Computed values

| formula | symmetry | theory | average volume per atom [Å3/atom] | expt. |
|---|---|---|---|---|
| Br1 Sc1 Te1 | Pmmn, orthorhombic | r2SCAN+rVV10 | 30.3 | - |
| As1 O4 P1 | Cc, monoclinic | HSE06 hybrid DFT | 13.5 | As1 O4 P1 (Pnma): volume = 12.71 Å³/atom (diffraction) |
| BiSCl (bismuth sulfochloride) | P3m1, trigonal | r2SCAN+rVV10 | 28.1 | BiSCl (Pnma): volume = 25.33 Å³/atom (diffraction) |
| In1 N1 Yb2 | Cmcm, orthorhombic | r2SCAN meta-GGA | 20.2 | - |
| Na1 Pd1 | R-3m, rhombohedral | r2SCAN meta-GGA | 19.8 | - |
| LiGeF3 | P63mc | DFT (PBE) | 14.2 | - |
| PbO (lead(II) oxide) | P4/nmm, tetragonal | HSE06 hybrid DFT | 22.3 | volume = 19.83 Å³/atom (295 K, diffraction) |
| Ag1 Al1 Mg1 | Imma, orthorhombic | r2SCAN meta-GGA | 18.1 | - |
| KSbS2 | C2/c | r2SCAN+rVV10 | 28.6 | - |
| Hf2 Ni1 Rh5 | P4/mmm, tetragonal | r2SCAN meta-GGA | 14.6 | - |
| Nb2 Tc1 Ti2 | C2/m, monoclinic | DFT (PBEsol) | 16.2 | - |
| Cd1 Mg1 Pd1 | I4mm, tetragonal | r2SCAN meta-GGA | 17.6 | - |